lithium aluminum disulfide [P3m1] by LMBJ → average electron effective mass 0.61 m_0
CaMgAg₄Se₈ [I-4] by PET-OMAD-S (machine-learned potential) (remark: doubtful: the cell and its end members may not have kept one structure) → mixing energy relative to CaAg₂Se₄ and MgAg₂Se₄ in the I41/a structure 2.767 meV atom⁻¹
lead metaniobate [C2/m] by PET-MAD-S 1.6 (machine-learned potential) → shear modulus (VRH average) 41.91 GPa, VRH-averaged elastic modulus E 108.4 GPa, Poisson's ratio νH in the Hill approximation 0.293, longitudinal sound velocity vl (polycrystalline) 4.867 km/s, polycrystalline transverse sound velocity 2.634 km/s, θD^el 355.4 K; vs lab value: PbNb2O6 (phase not stated): Young's modulus 29 GPa (ceramic, 298 K); PbNb2O6 (Amm2): longitudinal speed of sound 3300 m/s, or 3.3 km/s (poled piezoelectric ceramic)
ZnTe [F-43m], +0.75% shear strain between [110] and [001] by PET-OMAD-S (machine-learned potential) → average κL at 300 K 26.80 W/(m K), isotopically pure lattice thermal conductivity κ_pure at 300 K, averaged over x, y and z 28.11 W/(m K); vs lab value: unstrained ZnTe (F-43m): thermal conductivity 0.18 W/(cm K) (300 K, lattice part)
NbTiPd₂Cu₂Al₂ [P-4m2] by r2SCAN meta-GGA → e-ph resistivity at 300 K (I ∥ ab) 37.71 micro-ohm cm, phonon-limited electrical resistivity ρc at 300 K 71.81 micro-ohm cm, total EPC strength λ 0.427, electron mean free path λ (300 K) 4.802 nm
KCuF₂ [I-42d] by GGA-PBEsol → atomic volume 15.4 Å³ per atom
RuAsTe [P2₁/c], applied [100]–[010] shear of +5.4% by BEEF-vdW → calculated lowest direct band-gap energy E_dir 0.896 eV
Ir₃Ga [Cmmm] by mBEEF → atomic volume 13.6 Å³ per atom
NaLiRaSnSe₄ [I-4] by r2SCAN meta-GGA (remark: doubtful) → average electron effective mass 0.60 m_0
yttrium niobate [Cmmm] by DFT-LDA → calculated lowest direct band-gap energy E_dir 2.476 eV; vs lab value: YNbO4 (C2/c): band gap 4.4 eV (transmittance)
MgCd2AsClI2 [Pm] by r2SCAN meta-GGA (remark: without LO-TO splitting) → highest-frequency Γ mode without LO–TO splitting 301 cm⁻¹
InGa₂Zn [R-3m] by GGA-PBEsol → orientationally averaged ρλ figure of merit 7.321 10⁻¹⁶ Ω m², ρ0λ within the basal plane 6.678 10⁻¹⁶ Ω m², ρλ along the c-axis 9.066 10⁻¹⁶ Ω m², Poisson's ratio νH in the Hill approximation 0.388, longitudinal sound velocity vl (polycrystalline) 3.263 km/s, polycrystalline transverse sound velocity 1.394 km/s
BaRaCaSO₆ [F-43m] by vdW-DF2 → incompressibility 106 GPa
molybdenum monoarsenide [P-6m2] by DFT-LDA (remark: without LO-TO splitting) → highest-frequency Γ mode without LO–TO splitting 304 cm⁻¹
Mg₆SnAl [P4/mmm] by HSE06 hybrid DFT (remark: doubtful: it includes the strain energy of another functional's geometry) → ΔEf -0.06 eV per atom
ordered SrGe₂Te₂.₅S₀.₅ [C2/m] by GGA-PBEsol → calculated lowest direct band-gap energy E_dir 0.887 eV
zirconium diselenide [R-3m] by r2SCAN+D3(BJ) → lowest zone-centre optic mode frequency (negative when imaginary) 16.83 cm⁻¹
ordered YInSe₂.₅S₀.₅ [Cm], uniaxial [001] strain of -4.5%, laterally clamped by r2SCAN+D3(BJ)-ATM → energy difference ΔE with respect to the unstrained lattice 15.04 meV atom⁻¹, uniaxial tensile stress (negative in compression) -3.869 GPa
RbKS [P4₂/mmc] by GW (G₀W₀@HSE06) → calculated energy band gap 3.90 eV
tetragonal diplatinum silicide, +2% [001] uniaxial strain by MACE-MPA-0 (machine-learned potential) (remark: without LO-TO splitting) → highest-frequency Γ mode without LO–TO splitting 308 cm⁻¹
MgZrIrIn [F-43m], -3% [110] uniaxial strain by r2SCAN meta-GGA → lowest zone-centre optic mode frequency (negative when imaginary) 125.6 cm⁻¹, relative permittivity εr (electronic contribution, averaged over directions) 18.72, directionally averaged long-wavelength refractive index 4.327
LiCaIrH6 [F-43m] by DSH (remark: doubtful: the k-points may have missed a band edge, or a crossing of bands) → calculated energy band gap 5.98 eV
PtIrSi [P4/nmm] by r2SCAN meta-GGA → crystal density 15.41 g/cm³, ⟨dNN⟩ 2.309 Å, cell parameter a 3.856 Å, lattice parameter c 6.019 Å, ⟨dNN⟩ (Ir site, 12-fold coordination) 2.716 Å
In₂GaSb₃ [P3m1] by GGA-PBEsol → atomic volume 32.6 Å³ per atom